Computed values

T-yttrium tantalate by r²SCAN → volume per atom 12 Å^3/atom [experiment: YTaO4 (P2/c): volume = 12.22 Å³/atom (diffraction)]
Ni<sub>2</sub>Pd<sub>2</sub>Au [Pmmn, #59], (2,2) superlattice by MACE-MPA-0 (machine-learned potential) → volume per atom 14 Å^3/atom
Ca<sub>4</sub>CdSn<sub>2</sub> [R-3m, #166] by GGA-PBEsol → volume per atom 30 Å^3/atom
Sc<sub>4</sub>FeCo [I422, #97] by GGA-PBEsol → volume per atom 18 Å^3/atom
Ti<sub>6</sub>SnPb [P-3, #147], (3,3) superlattice by r²SCAN → volume per atom 18 Å^3/atom
Pb₂Sn₂SSeTe₂ [R3̄m], 4/4 SL by PET-MAD-S 1.6 (machine-learned potential) → volume per atom 30 Å^3/atom
LaCuAuGaGe [P-4m2, #115], (2,2) superlattice by r²SCAN → volume per atom 20 Å^3/atom
Nb<sub>3</sub>S [Pm-3n, #223] by GGA-PBEsol → volume per atom 16 Å^3/atom
SnS<sub>2</sub> (tin(IV) sulfide) [Fd-3m, #227] by GGA-PBEsol → volume per atom 23 Å^3/atom
Pt2SnGeO2 [Pc], 2 + 2 superlattice by MACE-MPA-0 (machine-learned potential) → volume per atom 16 Å^3/atom
Ba2Sr2Pt2AuZn [P-6m2], 2 + 2 superlattice by PET-OMat-S (machine-learned potential) → volume per atom 37 Å^3/atom
Hf<sub>3</sub>Nb<sub>3</sub>Sn<sub>2</sub> [R-3, #148], (2,2) superlattice by PET-OMat-S (machine-learned potential) → volume per atom 20 Å^3/atom
PbSe<sub>2</sub> (lead diselenide) [I4/mcm, #140] by GGA-PBEsol → volume per atom 26 Å^3/atom
Sr2LiAgIn4Sn2 [Aem2], 2 + 2 superlattice by PET-OMat-S (machine-learned potential) → volume per atom 28 Å^3/atom
Rh2BiSbS2 [P21], 4 + 4 superlattice by GGA-PBEsol → volume per atom 19 Å^3/atom
Ca<sub>4</sub>CdSnPb [R-3m, #166], (2,2) superlattice by WC → volume per atom 31 Å^3/atom